When Na₂PbHgCl₆ [No. 146] (ε_[11̄00] = +1.5%, uniaxial) is calculated with SOGGA, the calculated band gap is 2.2 eV.
We ran r²SCAN on CaZnOSe [No. 186] and found that its calculated band gap is 2.7 eV.
When InGa₂Sb₃ [No. 12] is calculated with HSE, the calculated band gap is 0.4 eV.
We ran MS-B86bl on AlGa₂Ge [No. 123] and found that its calculated band gap is 0.0 eV.
When Sr₃CuAg₂As₃ [No. 155] is calculated with HSE12s, the calculated band gap is 0.0 eV.
We ran r²SCAN on Hg₄Se₃Te [No. 160] (biaxial ε_∥ = -2.4%, (112̄0) plane) and found that its calculated band gap is 0.0 eV.
When Fe₂O₅ [No. 12] is calculated with HSE03 (remark: not the ground state), the calculated band gap is 0.0 eV.
When Ti3VC2As2 [P3m1] is calculated with HSE12, the calculated band gap is 0.0 eV.
We ran r²SCAN on Si5C [Cm] and found that its calculated band gap is 0.0 eV.
Measurements on Ba2CdTeO6 (I4/m) find a band gap of 3.3 eV (powder, diffuse reflectance). We ran r²SCAN+D3(BJ)-ATM on Ba2CdTeO6 [R-3] and found that its calculated band gap is 2.0 eV.
We ran r²SCAN on ZrHf2SSe5 [P3m1] (-1% uniaxial strain along [11-20]) and found that its calculated band gap is 0.6 eV.
When MgAl₂GeN₄ [No. 121] is calculated with r²SCANh, the calculated band gap is 4.7 eV.
We ran MS1 on In₂Al₂As₃Sb [No. 160] and found that its calculated band gap is 0.0 eV.
We ran r²SCANh on Na₂AlGaSe₄ [No. 121] and found that its calculated band gap is 3.3 eV.
We ran HSE on CaVO₃ [No. 161] (in the unit cell of CaNbO₃) and found that its calculated band gap is 2.1 eV.
When SiSn [No. 8] (external pressure of 6 GPa) is calculated with BEEF-vdW, the calculated band gap is 0.0 eV.
When Mg₂Ge₂PN₃ [No. 5] is calculated with GGA-PBEsol, the calculated band gap is 1.3 eV.
We ran HSE on RuPt₄ [No. 166] and found that its calculated band gap is 0.0 eV.
We ran r²SCAN on Ga₂Al₃P₅ [No. 8] (in the unit cell of Ga₂Al₃As₅) and found that its calculated band gap is 2.1 eV.
We ran vdW-DF3-opt2 on Ta₄CoGe [No. 97] and found that its calculated band gap is 0.0 eV.
When Co2AlGe2 [P-3m1] (on the lattice of Co2AlSi2) is calculated with HSE, the calculated band gap is 0.0 eV.
When Hg₄Br₃Cl₃I₂ [No. 42] is calculated with HSE06+D3(BJ), the calculated band gap is 2.0 eV.
We ran HSE06+D3(BJ) on ZnAl₂SnO₆ [No. 164] and found that its calculated band gap is 0.5 eV.
We ran WC on Au₃Sn [No. 194] and found that its calculated band gap is 0.0 eV.